Simulation summary

Within DFT (r2SCAN), Cd2HgZn2Te5 (R3m) is found to have a volume of 32.6 Å³/atom.
rhombohedral MgZn5Se6 (R32, no. 155) was studied in LAK, where its volume equals 24.7 Å³/atom.
Within hybrid DFT (HSE06), tetragonal K2SCl4Br2 (I4/mmm, no. 139) is found to have a volume of 28.3 Å³/atom.
Within r2SCAN+D3(BJ), rhombohedral Hf3Se5Te (R3, no. 146) is found to have a volume of 26.3 Å³/atom.
Within SevenNet-0 (machine-learned potential), trigonal SrBiPO6 (P312, no. 149) is found to have a volume of 13.9 Å³/atom.
cubic AuSbAs (P2_13, no. 198) was studied in DFT (r2SCAN), where its volume equals 22.8 Å³/atom.
hexagonal Ti2MoRuN4 (P-6m2, no. 187) was studied in hybrid DFT (HSE06), where its volume equals 9.7 Å³/atom.
Within optB88-vdW, rhombohedral InGa2BN4 (R3m, no. 160) is found to have a volume of 11.3 Å³/atom.
orthorhombic MoSi3C4 (Fmm2, no. 42) (Aem2 site ordering) was studied in DFT (r2SCAN), where its volume equals 11.3 Å³/atom.
Within OFR2, cubic V2WFe (Fm-3m, no. 225) is found to have a volume of 12.9 Å³/atom.
tetragonal ordered AlAs0.8Sb0.2 (I-4, no. 82) (+0.75% [001] uniaxial strain) was studied in PET-MAD-S 1.6 (machine-learned potential), where its volume equals 24.2 Å³/atom.
cubic Sr2YFeO6 (Fm-3m, no. 225) was studied in hybrid DFT (HSE06), where its volume equals 12.9 Å³/atom.
Ta3Nb2CrC6 (P3m1) was studied in DFT (r2SCAN), where its volume equals 10.9 Å³/atom.
Within SOGGA11, orthorhombic Ni3Au3Ga2 (Pmmm, no. 47) is found to have a volume of 14.6 Å³/atom.
Within DFT (r2SCAN), tetragonal Pt3PdCo4 (P4mm, no. 99) is found to have a volume of 13.2 Å³/atom.
tetragonal Mg3TiRh4 (P4/mmm, no. 123) (+1.2% [001] uniaxial strain) was studied in r2SCAN-L, where its volume equals 14.8 Å³/atom.
Within DFT (r2SCAN), rhombohedral Ta4Co7Ag (R-3m, no. 166) (-1% [1-100] uniaxial strain) is found to have a volume of 13.4 Å³/atom.
SiGe4 (R-3m) (at 3 GPa) was studied in hybrid DFT (HSE06), where its volume equals 21.5 Å³/atom.
Within DFT (r2SCAN), hexagonal Zr3ReAl3Si2 (P-62m, no. 189) is found to have a volume of 17.3 Å³/atom.
Within MACE-MPA-0 (machine-learned potential), B-Ta2O5 (C2/c, no. 15) (+1.5% [100] uniaxial strain) is found to have a volume of 12.4 Å³/atom. When unstrained Ta2O5 (Pmmm) is measured, the volume is 12.73 Å³/atom (diffraction).
Within PET-MAD-S 1.6 (machine-learned potential), Sn3Si2 (R-3m) (at 1 GPa) is found to have a volume of 28.3 Å³/atom.
tetragonal BaCaBi (P4/nmm, no. 129) was studied in PBEsol+D3(BJ), where its volume equals 35.3 Å³/atom.
Within vdW-DF, trigonal PbHg3SSe3 (P3m1, no. 156) (-1.5% (0001) biaxial strain) is found to have a volume of 33.4 Å³/atom.
Within DFT (r2SCAN), trigonal ZrCo2As2 (P-3m1, no. 164) is found to have a volume of 15.6 Å³/atom.